Computed values

| crystal | space group | system | expt. | theory | remark | result |
|---|---|---|---|---|---|---|
| barium lanthanum bismuth oxide Ba$_2$LaBiO$_6$ | C2/m, No. 12 | - | - | r²SCAN+D3(BJ)-ATM | - | lowest q = 0 optical phonon frequency ν$_{opt}$ (minus sign if imaginary) 58.18 cm⁻¹; average high-frequency dielectric constant 4.445; orientationally averaged refractive index in the long-wavelength limit 2.108 |
| magnesium cobalt nickel carbide MgCoNi$_2$C | P4/mmm, No. 123 | - | - | DFT (r2SCAN) | - | lowest q = 0 optical phonon frequency ν$_{opt}$ (minus sign if imaginary) 130.9 cm⁻¹ |
| indium gallium aluminum antimonide In$_6$GaAlSb$_8$ | R3m, No. 160 | - | - | DFT (r2SCAN) | - | ρ$_{calc}$ 5.423 g/cm3; mean nearest-neighbour (NN) spacing 2.770 Å; cell parameter a 4.566 Å; c 89.53 Å; average of the 4 shortest interatomic distances from the Sb site 2.797 Å |
| InGeSbSe$_4$ | R3m, No. 160 | - | - | r²SCAN+rVV10 | - | lowest q = 0 optical phonon frequency ν$_{opt}$ (minus sign if imaginary) 36.84 cm⁻¹ |
| LaIrAl$_3$ intermetallic | I4mm, No. 107 | - | - | DFT (r2SCAN) | without LO-TO splitting | top zone-centre optical mode 335 cm⁻¹ |
| In$_3$PAs$_2$ | P6$_3$mc, No. 186 | - | In3PAs2 (alloy, F-43m): band gap 0.7 eV (0 K, transmission edge and photoluminescence) | DFT (r2SCAN) | - | theoretical lowest direct bandgap 0.383 eV |
| TiTa$_7$ intermetallic | P4/mmm, No. 123 | - | - | SOGGA | - | mean atomic volume 17.4 A^3/atom |
| CaAuCd$_3$ intermetallic | I4mm, No. 107 | - | - | DFT-PBEsol | - | heat of formation -0.34 eV atom⁻¹ |
| zirconium titanium molybdenum sulfide ZrTiMo$_2$S$_8$ | Cm, No. 8 | - | - | HSE12 | doubtful | theoretical band gap E$_g$ 0.22 eV |
| Ti$_4$IrAu intermetallic | P4/mmm, No. 123 | - | - | vdW-DF2 | - | mean atomic volume 17.3 A^3/atom |
| La$_2$CdCu intermetallic | P4/mmm, No. 123 | lattice fixed to that of La$_2$AgCu | - | r²SCAN+SOC | - | mean density of states in a window of roughly ±0.2 eV centred on E$_F$ 0.866 states/eV per atom; mean Fermi speed 3.817 10⁵ m/s |
| AgBC4P4 | P-43m | - | - | DFT-PBEsol | - | ν$_H$ 0.486; polycrystalline longitudinal sound velocity 4.394 km s⁻¹; shear sound speed (polycrystalline) 0.720 km s⁻¹; Debye temperature from elastic constants 82.00 K |
| barium titanium tantalum oxide Ba$_2$TiTaO$_6$ | Fm$\bar{3}$m, No. 225 | - | - | DFT-PBEsol | - | ν$_H$ 0.254; polycrystalline longitudinal sound velocity 6.513 km s⁻¹; shear sound speed (polycrystalline) 3.741 km s⁻¹; Debye temperature from elastic constants 525.5 K |
| YHOSe | P2$_1$/m, No. 11 | (001) biaxial strain, ε = -3% | - | MACE-MPA-0+D3(BJ) (machine-learned potential) | - | lowest q = 0 optical phonon frequency ν$_{opt}$ (minus sign if imaginary) 81.10 cm⁻¹ |
| Sc$_4$OSe$_3$ | Cmmm, No. 65 | - | - | r²SCAN+D3(BJ) | - | theoretical band gap E$_g$ 0.00 eV |
| sodium barium antimonide NaBaSb | F$\bar{4}$3m, No. 216 | - | - | vdW-DF-C09 | - | mean atomic volume 39.8 A^3/atom |